Calculated properties

Compound, Space group, System, Method, Remark, Result, observed
SnH7N3O3, #14, -, HSE06+D3, -, "⟨d_NN⟩ (Sn site, 3-fold coordination) 1.684 Å", -
coesite (SiO2), C2/c, -, DD-RSH-CAM, -, computed band gap 10.4 eV, "SiO2 (amorphous, fused silica): band gap 9.0 eV (298 K)"
Ag-Bi-Sn compound Ag12Bi3Sn, #123, -, TM, -, atomic volume 19 Å³ per atom, -
Y3AsS3, #8, on the lattice of In3AsS3, sX-LDA, -, strong-absorption onset (α = 10 μm⁻¹) 2.348 eV; reflectivity R(λ = 589 nm) 25.09 %; 589 nm refractive index 3.002; imaginary refractive index (589 nm) 0.119; 193 nm refractive index 1.794; imaginary refractive index (193 nm) 1.669, -
zinc lead tin sulfide Zn2Pb3SnS6, #156, -, TM, doubtful: it includes the strain energy of another functional's geometry, ΔH_f -0.5 eV per atom, -
delta-K3AlF6, -, +1% biaxial strain in the (001) plane, SevenNet-l3i5 (machine-learned potential), -, atomic volume 17 Å³ per atom, -
BeGa2Te4, I-4, +2% biaxial strain in the (001) plane, PET-OMat-S (machine-learned potential), -, energy relative to the unstrained structure 4.070 meV/atom; average of the two in-plane principal stresses (tension taken as positive) 1.065 GPa, -
ScAlTa2O8, I-4, -, SevenNet-l3i5 (machine-learned potential), without LO-TO splitting, ω_max(Γ) 790 cm⁻¹, -
plutonium osmium germanide PuOs2Ge2, #139, -, DFT (r2SCAN), -, ΔH_f -0.4 eV per atom, -
TaSi3C4, #38, at 6 GPa, DFT-PBEsol, -, computed band gap 0.0 eV, -
CsIBr2, #194, -, DFT-PBEsol, -, elastic stiffness coefficient c44 -0.37 GPa, -
potassium copper chromium telluride K2Cu2CrTe4, #12, -, DFT (r2SCAN), -, magnetic moment 0.3 μB/atom, -
In3AlNP3, #38, on the lattice of Ga3AlNP3, DFT (r2SCAN), -, "mean nearest-neighbour distance 2.195 Å; ⟨d_NN⟩ (In site, 4-fold coordination) 2.337 Å", -
Ba2Bi2O5, P21/c, +1.5% uniaxial strain along [010], DFT (r2SCAN), -, a 7.383 Å; b-axis lattice constant 7.655 Å; length of lattice vector c 6.092 Å; calculated density 7.570 g/cc; mean nearest-neighbour distance 2.218 Å; shortest Ba–X distance (X in the first shell) 2.601 Å, "Ba2Bi2O5 (P21/c): a = 7.341, b = 7.579, c = 6.072 Å (synchrotron X-ray and neutron powder diffraction, on the paper's own axes)"
θ-TaN, -, -, HSE03, -, computed band gap 0.0 eV, "TaN (ε, hexagonal, P-62m): band gap 0 eV (a metal, no gap)"
Ni-Ag compound Ni5Ag3, #69, -2.4% uniaxial strain along [100], DFT (r2SCAN), -, magnetic moment 0.4 μB/atom, -
chalcopyrite AgGaS2, -, +1.6% biaxial strain in the (110) plane, DFT (r2SCAN), doubtful: two programs disagree under PBEsol, energy relative to the unstrained structure 3.497 meV/atom, -
C6H12Cl2HgN4O3, #2, -, HSE06+D3, -, computed band gap 4.4 eV, -
LaRuPtSi2, P4/nmm, -, DFT (r2SCAN), -, elastic stiffness coefficient c33 204.1 GPa; elastic stiffness coefficient c44 65.23 GPa; polycrystalline Poisson's ratio ν (Hill average) 0.305; longitudinal sound velocity v_l (polycrystalline) 5.139 km/s; transverse wave speed c_T in a polycrystalline solid 2.723 km/s; Debye temperature from elastic constants 346.4 K, -
TiPdNiGa, F-43m, -, LAK, -, mean density of states in a window of roughly ±0.2 eV centred on E_F 0.790 states/eV per atom; average electron speed at the Fermi level 2.989 10⁵ m/s, -
sodium uranium oxide NaUO4, #166, +1.2% biaxial strain in the (0001) plane, HSE12s, -, mean density of states in a window of roughly ±0.2 eV centred on E_F 0.168 states/eV per atom; energy relative to the unstrained structure 3.477 meV/atom; average of the two in-plane principal stresses (tension taken as positive) 3.471 GPa, -
Ti-Co-Pt compound TiCo4Pt, #216, -, DFT-PBEsol, -, mean density of states in a window of roughly ±0.2 eV centred on E_F 1.515 states/eV per atom; spin polarisation of the electronic states near the Fermi level -70.73 %; Voigt–Reuss–Hill shear modulus 88.49 GPa; modulus of elasticity (Hill average) 235.2 GPa; elastic stiffness coefficient c11 338.9 GPa; elastic stiffness coefficient c12 173.8 GPa, -
LiScSe2, P3m1, -, DFT-PBEsol, without LO-TO splitting, ω_max(Γ) 379 cm⁻¹, -
Fe-Ga-Cd compound Fe6GaCd, #123, on the lattice of Fe6GaIn, DFT (r2SCAN), -, "mean nearest-neighbour distance 2.587 Å; ⟨d_NN⟩ (Cd site, 12-fold coordination) 2.681 Å", -
Co-Al-Ni-Cu compound CoAl4Ni2Cu, #99, -, DFT (r2SCAN), -, wavenumber of the lowest-lying optical phonon at the Brillouin zone centre (negative if imaginary) 118.3 cm⁻¹, -
ZrIr2Co, P4/mmm, "-3.6% biaxial strain in the (100) plane, other dimensions held", DFT (r2SCAN), -, mean nearest-neighbour distance 2.640 Å; shortest Zr–X distance (X in the first shell) 2.640 Å; d_max from Zr to its first coordination shell 2.706 Å, -
Pd-Mn-Ni compound Pd4MnNi4, #139, -, SevenNet-0 (machine-learned potential), -, atomic volume 13 Å³ per atom, -
magnesium manganese chloride Mg2MnCl6, #12, spins alternating (010) planes, rMS-RPBEl, -, magnetic moment 0.0 μB/atom, -
lanthanum yttrium silver oxide LaY3Ag4O4, #107, +1% biaxial strain in the (100) plane, MACE-MPA-0 (machine-learned potential), -, atomic volume 20 Å³ per atom, -
Ti5MoRu4, P4/mmm, +3% shear strain between [001] and [110], BEEF-vdW, -, mean density of states in a window of roughly ±0.2 eV centred on E_F 0.572 states/eV per atom, -
La-Ag-Zn-Al compound La4AgZn2Al, #5, -, DFT (r2SCAN), -, computed band gap 0.0 eV, -
Cd5SnS5Se, #8, on the lattice of Cd5ZnS5Se, GLLB-SC, -, directionally averaged hole effective mass (harmonic mean) 1.875 mₑ, -